compound	symmetry	system	method	remark	result	measured
Cr$_2$GaGe	P$\bar{4}$m2	-	DFT-r2SCAN	-	atomic volume 15 Å3/atom	-
LaFe$_4$Al$_8$	P1	(1$\bar{1}$0)-oriented surface	DFT-r2SCAN	-	E$_{surf}$ 1.5 J m-2	-
Ba$_3$IrO$_5$	C2/c	-	DFT-r2SCAN	the magnetic order is undecided	total magnetic moment per atom 0.0 Bohr magnetons per atom	-
SrCaSi	Pnma	-	DFT-r2SCAN	-	atomic volume 30 Å3/atom	volume = 30.63 Å³/atom (diffraction)
Mo$_2$SiO$_6$	P2$_1$/c	-	DFT-r2SCAN	-	maximum magnetic moment on an individual atom 0.28 Bohr magnetons; magnetization 0.00 T	-
TiIrBe$_2$	Fm$\bar{3}$m	-	DFT-r2SCAN	-	K$_0$ 202 GPa	-
Ti3Ta7V2Cr18	R3m	-	DFT-r2SCAN	-	ΔH$_f$ 0.0 eV/atom	-
CoV$_3$W$_2$Te$_{12}$	P3m1	-	DFT-r2SCAN	-	ΔH$_f$ -0.2 eV/atom	-
Ti$_2$RhCu$_2$Ge$_2$Si$_2$	Pnma	no spin	DFT-r2SCAN	-	ρ 6.69 g/cm3; E$_{coh}$ per atom 4.78 eV/atom; electronic density of states at the Fermi level N(E$_F$) 0.429 per eV per atom	-
Y$_3$O$_3$TeCl	P4mm	-	DFT-HSE06	-	theoretical bandgap energy 0.0 eV	-
BiMnTeO$_6$	P2$_1$/c	-	r2SCAN+U	-	atomic volume 13 Å3/atom	-
GaCl$_2$F	C2/m	-	r2SCAN+rVV10	-	ΔH$_f$ -1.8 eV/atom	-